r2SCAN gives InTi3Zr3Hf (P3m1, #156) a density of states within about 0.4 eV of the Fermi energy of 1.019 states/eV per atom.

PET-OMAD-S+D3(BJ) (machine-learned potential) predicts that Mg2HfZrN4 (P2/m) (+1% biaxial strain in the (001) plane) has a cell volume per atom of 11.1 A^3/atom.

HSE06 predicts that LaScPtNiZn4 (Amm2) has an enthalpy of formation of -0.54 eV/atom.

r2SCAN predicts that PdSrP2O6 (R3, #146) (remark: doubtful: the cell is unstable against strain in DFT) has an elastic modulus C11 of 43.13 GPa, an elastic modulus C12 of 26.94 GPa, an elastic modulus C13 of 3.91 GPa, an elastic modulus C33 of 19.06 GPa and an elastic modulus C44 of -11.23 GPa.

AM05 gives Ba2LaTaO6 (R-3) (remark: doubtful: the cell's symmetry or starting geometry may have kept it from a lower structure) a computed electronic band gap of 3.64 eV.

When RuLuBa2O6 (Fm-3m) is measured, the volume is 14.15 Å³/atom (diffraction). MACE-MPA-0 (machine-learned potential) gives double perovskite RuLuBa2O6 (started as R-3) (remark: not the ground state) a cell volume per atom of 14.6 A^3/atom.

optB88-vdW gives CsPo (Pbam) (+3% biaxial strain in the (001) plane) a computed smallest direct gap of 0.585 eV.

PET-MAD-S 1.6 (machine-learned potential) gives Sn5SSe8Te (P3m1, #156) (remark: doubtful: it includes the strain energy of another functional's geometry) an enthalpy of formation of -0.38 eV/atom.